Calculated properties

Compound	Symmetry	System	Functional	V/N [Å3/atom]	measured
MnFe2Ni9	P4/mmm, no. 123	-	MEAM (force field)	11.3	-
PtCdGa4Bi4	C222, no. 21	at 4.5 gigapascals	DFT-PBEsol	23.1	-
AuSbV2O7	C2, no. 5	-	DFT-PBEsol	14.8	-
YScGaN3	Imm2, no. 44	+1.5% (001) biaxial strain	DFT-PBEsol	12.1	-
wurtzite SiGe	P63mc	-	DFT (LDA)	21.1	-
InAlO3	Imma, no. 74	+2% (010) biaxial strain	CHGNet 0.3.0+D3(BJ) (machine-learned potential)	10.3	-
IrPdNi2Si4	Pm, no. 6	-	BLYP	14.4	-
PbSi5Ge5C	Cm, no. 8	-	DFT-PBEsol	20.7	-
InAl2N3	P3m1	+3% uniaxial strain along [11-20]	PET-OMat-S (machine-learned potential)	12.5	-
TaW3	Fm-3m, no. 225	-	EAM (force field)	16.3	-
L10 iron palladium	P4/mmm, no. 123	-	DFT-PBEsol	13.2	-
In2PAs	R3m, no. 160	-	GFN1-xTB (tight binding)	27.2	-
In3GaSb4	P-43m	-	revPBE+D3	34.4	-
B2 nickel monoaluminide	-	at 10 gigapascals	EAM (force field)	10.8	NiAl (Pm-3m) at ambient pressure: volume 11.96 Å³/atom (diffraction)
millerite (nickel(II) sulfide)	-	-	DFT-PBE	13.9	volume 13.96 Å³/atom (diffraction)
rock-salt lanthanum nitride	Fm-3m, no. 225	-	PET-OMat-S (machine-learned potential)	18.7	volume 18.30 Å³/atom (diffraction)